{"formula": "EuHgSe2", "sg": "Pmc21, No. 26", "xc": "PBE+U", "lattice constant a [Å]": 4.230, "lattice constant b [Å]": 14.72, "lattice constant c [Å]": 7.481}
{"formula": "WNbS3Te", "sg": "P-6m2, No. 187", "case": "-2.4% [11-20] uniaxial strain", "xc": "PBE+D3(BJ)", "lattice constant a [Å]": 3.249, "lattice constant c [Å]": 25.44, "density [g/cm³]": 7.270, "mean distance to the nearest neighbour [Å]": 2.518, "shortest distance from Nb to its first shell of neighbours [Å]": 2.443, "longest distance from Nb to its first shell of neighbours [Å]": 2.809}
{"formula": "Sn", "sg": "P63/mmc, No. 194", "case": "under biaxial strain of +0.8% in the (11-20) plane", "xc": "PBEsol", "lattice constant a [Å]": 4.641, "lattice constant c [Å]": 15.22, "density [g/cm³]": 5.591, "mean distance to the nearest neighbour [Å]": 2.835, "shortest distance from Sn to its first shell of neighbours [Å]": 2.835, "longest distance from Sn to its first shell of neighbours [Å]": 2.860, "observed": "unstrained Sn (β (white, tetragonal), I41/amd): density 7.298 g/cm³"}
{"formula": "Li2Nb4O11", "sg": "C2/m, No. 12", "xc": "PBEsol", "lattice constant a [Å]": 15.88, "lattice constant b [Å]": 3.740, "lattice constant c [Å]": 9.799, "density [g/cm³]": 4.009, "mean distance to the nearest neighbour [Å]": 1.840, "β of the conventional cell [°]": 127.0}
{"formula": "GaAl2Sb3", "sg": "P3m1, No. 156", "case": "+2.4% [0001] uniaxial strain", "xc": "PBE", "lattice constant a [Å]": 4.387, "lattice constant c [Å]": 11.02, "density [g/cm³]": 4.419, "mean distance to the nearest neighbour [Å]": 2.702, "shortest distance from Ga to its first shell of neighbours [Å]": 2.702, "longest distance from Ga to its first shell of neighbours [Å]": 2.728}
{"formula": "TaCrAlC", "sg": "P-3m1, No. 164", "case": "P = 15 GPa", "xc": "r2SCAN", "lattice constant a [Å]": 2.918, "lattice constant c [Å]": 12.91, "density [g/cm³]": 9.491, "mean distance to the nearest neighbour [Å]": 2.175, "shortest distance from Ta to its first shell of neighbours [Å]": 2.127, "longest distance from Ta to its first shell of neighbours [Å]": 2.127}
{"formula": "SnSi2", "sg": "P3m1, No. 156", "xc": "PBEsol", "lattice constant a [Å]": 4.075, "lattice constant c [Å]": 20.27, "density [g/cm³]": 3.984, "mean distance to the nearest neighbour [Å]": 2.447}
{"formula": "MoReS4", "sg": "P-6m2, No. 187", "xc": "rev-vdW-DF2", "lattice constant a [Å]": 3.175, "lattice constant c [Å]": 12.15, "density [g/cm³]": 6.428, "mean distance to the nearest neighbour [Å]": 2.408, "shortest distance from Mo to its first shell of neighbours [Å]": 2.413, "longest distance from Mo to its first shell of neighbours [Å]": 2.413}
{"formula": "TaN", "sg": "P-62m, No. 189", "xc": "PBEsol", "lattice constant a [Å]": 5.183, "lattice constant c [Å]": 2.899, "density [g/cm³]": 14.40, "mean distance to the nearest neighbour [Å]": 2.078, "shortest distance from Ta to another atom [Å]": 2.039, "observed": "a = 5.191, c = 2.906 Å (ε, hexagonal), density 14.3 g/cm³ (ε, hexagonal)"}
{"formula": "YNbO4", "sg": "P-4m2", "case": "at 16 GPa", "xc": "PBE", "lattice constant a [Å]": 3.519, "lattice constant c [Å]": 5.232, "density [g/cm³]": 6.301, "mean distance to the nearest neighbour [Å]": 2.086, "shortest distance from O to its first shell of neighbours [Å]": 2.017, "longest distance from O to its first shell of neighbours [Å]": 2.518, "observed": "YNbO4 (C2/c) at ambient pressure: density 5.52 g/cm³"}
{"formula": "Ga2AsBi", "sg": "P-4m2, No. 115", "case": "under biaxial strain of -0.75% in the (110) plane", "xc": "PBE", "lattice constant a [Å]": 4.302, "lattice constant c [Å]": 6.095, "density [g/cm³]": 6.233, "mean distance to the nearest neighbour [Å]": 2.595, "shortest distance from Bi to its first shell of neighbours [Å]": 2.726, "longest distance from Bi to its first shell of neighbours [Å]": 2.726}
{"formula": "RbFeV2O7", "sg": "P2/c", "xc": "PBE+U", "lattice constant a [Å]": 8.599, "lattice constant b [Å]": 4.992, "lattice constant c [Å]": 7.019, "β of the conventional cell [°]": 101.0}
{"formula": "PdMnSbBi", "sg": "P3m1, No. 156", "case": "under biaxial strain of -1.5% in the (0001) plane", "xc": "PBEsol", "lattice constant a [Å]": 4.117, "lattice constant c [Å]": 5.638, "density [g/cm³]": 9.874, "mean distance to the nearest neighbour [Å]": 2.737, "shortest distance from Pd to its first shell of neighbours [Å]": 2.719, "longest distance from Pd to its first shell of neighbours [Å]": 2.920}
{"formula": "Zr2S3Se", "sg": "P3m1, No. 156", "xc": "rev-vdW-DF2", "lattice constant a [Å]": 3.681, "lattice constant c [Å]": 11.79, "density [g/cm³]": 4.291, "mean distance to the nearest neighbour [Å]": 2.587}
{"formula": "Ru5Si3", "sg": "Pbam, No. 55", "xc": "LDA", "lattice constant a [Å]": 5.184, "lattice constant b [Å]": 9.729, "lattice constant c [Å]": 3.995, "density [g/cm³]": 9.719, "mean distance to the nearest neighbour [Å]": 2.411, "shortest distance from Si to its first shell of neighbours [Å]": 2.359}
{"formula": "W3MoO12", "sg": "P4/mmm, No. 123", "case": "under biaxial strain of -1% in the (001) plane", "xc": "PBEsol", "lattice constant a [Å]": 7.530, "lattice constant c [Å]": 3.809, "density [g/cm³]": 6.455, "mean distance to the nearest neighbour [Å]": 1.886, "shortest distance from W to its first shell of neighbours [Å]": 1.882, "longest distance from W to its first shell of neighbours [Å]": 1.904}
{"formula": "AlGaF6", "sg": "R-3", "case": "+1.5% biaxial strain in the (0001) plane", "xc": "PBE", "lattice constant a [Å]": 5.143, "lattice constant c [Å]": 12.87, "density [g/cm³]": 3.560, "mean distance to the nearest neighbour [Å]": 1.840, "shortest distance from Al to its first shell of neighbours [Å]": 1.829, "longest distance from Al to its first shell of neighbours [Å]": 1.829}
{"formula": "Hf2TiN3", "sg": "C2/m, No. 12", "xc": "PBEsol", "lattice constant a [Å]": 13.62, "lattice constant b [Å]": 3.124, "lattice constant c [Å]": 6.233, "density [g/cm³]": 11.51, "mean distance to the nearest neighbour [Å]": 2.168, "β of the conventional cell [°]": 103.4}
{"formula": "RbLaAu4O8", "sg": "I-4, No. 82", "case": "under biaxial strain of -1.2% in the (001) plane", "xc": "PBEsol", "lattice constant a [Å]": 6.208, "lattice constant c [Å]": 10.27, "density [g/cm³]": 9.570, "mean distance to the nearest neighbour [Å]": 2.087, "shortest distance from Au to its first shell of neighbours [Å]": 1.995, "longest distance from Au to its first shell of neighbours [Å]": 2.009}
{"formula": "TaNbAsP", "sg": "Imm2, No. 44", "case": "under biaxial strain of -2.4% in the (010) plane", "xc": "r2SCAN", "lattice constant a [Å]": 3.295, "lattice constant b [Å]": 3.479, "lattice constant c [Å]": 11.32, "density [g/cm³]": 9.713, "mean distance to the nearest neighbour [Å]": 2.531, "shortest distance from Ta to its first shell of neighbours [Å]": 2.492}
{"formula": "In4GaP2As3", "sg": "R3m", "case": "+0.5% biaxial strain in the (11-20) plane", "xc": "PBEsol", "lattice constant a [Å]": 4.195, "lattice constant c [Å]": 51.63, "density [g/cm³]": 5.187, "mean distance to the nearest neighbour [Å]": 2.547, "shortest distance from P to its first shell of neighbours [Å]": 2.502, "longest distance from P to its first shell of neighbours [Å]": 2.563}
{"formula": "Ag7Cd", "sg": "Cmmm", "case": "-1% biaxial strain in the (010) plane", "xc": "PBEsol", "lattice constant a [Å]": 5.689, "lattice constant b [Å]": 8.306, "lattice constant c [Å]": 5.708, "density [g/cm³]": 10.68, "mean distance to the nearest neighbour [Å]": 2.838, "shortest distance from Ag to its first shell of neighbours [Å]": 2.831}
{"formula": "HfTi7Si8", "sg": "Pm, No. 6", "case": "+0.5% [010] uniaxial strain", "xc": "r2SCAN", "lattice constant a [Å]": 8.227, "lattice constant b [Å]": 3.670, "lattice constant c [Å]": 8.266, "density [g/cm³]": 5.085, "mean distance to the nearest neighbour [Å]": 2.490, "shortest distance from Hf to its first shell of neighbours [Å]": 2.626}
{"formula": "InAlN2", "sg": "P3m1", "xc": "r2SCAN", "lattice constant a [Å]": 3.314, "lattice constant c [Å]": 16.33, "density [g/cm³]": 5.448, "mean distance to the nearest neighbour [Å]": 1.963, "shortest distance from In to another atom [Å]": 2.094}
{"formula": "CaPbTi2O6", "sg": "Pmm2, No. 25", "case": "P = 2.5 GPa", "xc": "PBE", "lattice constant a [Å]": 3.763, "lattice constant b [Å]": 7.616, "lattice constant c [Å]": 4.527, "density [g/cm³]": 5.619, "mean distance to the nearest neighbour [Å]": 1.972, "mean distance from the Ti site to its 6 nearest neighbours [Å]": 2.062}
{"formula": "MnFeV2O7", "sg": "C2, No. 5", "xc": "PBE", "lattice constant a [Å]": 6.389, "lattice constant b [Å]": 8.693, "lattice constant c [Å]": 5.041, "density [g/cm³]": 3.942, "mean distance to the nearest neighbour [Å]": 1.799, "β of the conventional cell [°]": 102.4}
{"formula": "Mo3Sb7", "sg": "Im-3m, No. 229", "case": "P = 1 GPa", "xc": "PBE", "lattice constant a [Å]": 9.636, "density [g/cm³]": 8.464, "mean distance to the nearest neighbour [Å]": 2.819, "shortest distance from Mo to its first shell of neighbours [Å]": 2.806, "longest distance from Mo to its first shell of neighbours [Å]": 3.037, "change in volume [%]": -0.909, "observed": "Mo3Sb7 (cubic Ir3Ge7-type, Im-3m) at ambient pressure: a = 9.569 Å (300 K, powder X-ray diffraction)"}
{"formula": "HfTaCr4", "sg": "P63/mmc, No. 194", "xc": "PBE", "lattice constant a [Å]": 4.956, "lattice constant c [Å]": 16.16}
{"formula": "W3MoGeSi7", "sg": "I4mm, No. 107", "case": "under biaxial strain of -1.5% in the (110) plane", "xc": "PBE", "lattice constant a [Å]": 4.568, "lattice constant c [Å]": 15.58, "density [g/cm³]": 9.365, "mean distance to the nearest neighbour [Å]": 2.574, "shortest distance from Si to its first shell of neighbours [Å]": 2.553, "longest distance from Si to its first shell of neighbours [Å]": 2.658}
{"formula": "HfZrTi2O8", "sg": "Cm", "xc": "PBE", "remark": "doubtful: the cell may not be fully relaxed", "lattice constant a [Å]": 10.94, "lattice constant b [Å]": 3.915, "lattice constant c [Å]": 7.829, "density [g/cm³]": 5.238, "mean distance to the nearest neighbour [Å]": 1.993, "β of the conventional cell [°]": 111.0}
{"formula": "Ga2AlAs2Sb", "sg": "I-4m2, No. 119", "case": "under biaxial strain of -0.5% in the (001) plane", "xc": "PBE", "lattice constant a [Å]": 4.164, "lattice constant c [Å]": 17.71, "density [g/cm³]": 4.738, "mean distance to the nearest neighbour [Å]": 2.531, "shortest distance from Al to its first shell of neighbours [Å]": 2.502, "longest distance from Al to its first shell of neighbours [Å]": 2.502}
{"formula": "YNi2B2C", "sg": "I4/mmm, No. 139", "xc": "PBE", "lattice constant a [Å]": 3.545, "lattice constant c [Å]": 10.40, "density [g/cm³]": 6.095, "mean distance to the nearest neighbour [Å]": 1.862, "observed": "a = 3.533 Å (diffraction)"}